BaCaF2Br2 [P4mm] by LDA (remark: doubtful: it includes the strain energy of another functional's geometry) → energy of formation -3.32 eV/atom
Hf2PtS3Se3 [P3m1] by r²SCAN+rVV10 → elastic constant C13 12.65 GPa, elastic constant C33 35.79 GPa, elastic constant C44 14.28 GPa, Poisson's ratio (Hill average) 0.211
NiPd5 [P4/mmm, No. 123] by PBEsol → lowest optical phonon at the zone centre (negative if imaginary) 78.71 cm⁻¹
CaAg4Sb2 [R-3m] by r2SCAN → volume 22.4 Å³/atom
AgSbO2 [C2/c] by r2SCAN → mean electron mass 0.68 m_e
L12 PbPt3 by HISS+SOC → density of states within about 0.2 eV of the Fermi level 0.262 states/eV per atom, mean Fermi velocity 2.977 10⁵ m/s
ReRb2CsO4 [I-4, No. 82] by MACE-MPA-0+D3(BJ) (machine-learned potential) → energy of formation -1.79 eV/atom
BiNa2AgBr6 [R3, No. 146] by r²SCAN+D3(BJ)-ATM → energy of formation -1.31 eV/atom
rhombohedral tetraaluminium tricarbide, -0.5% uniaxial strain along [1-100] by r2SCAN → volume 11.4 Å³/atom; vs expt.: unstrained Al4C3 (R-3m): volume 11.42 Å³/atom (diffraction)
SrNiGe3 [Fmm2] by r2SCAN → volume 19.0 Å³/atom
SnHf2S2Se4 [P3m1, No. 156] by HSE06+D3(BJ) → theoretical band gap 0.92 eV
tungsten(V) oxytribromide (WOBr3) [C2/m, No. 12] by r²SCAN+rVV10 (remark: without LO-TO splitting) → top optical phonon 530 cm-1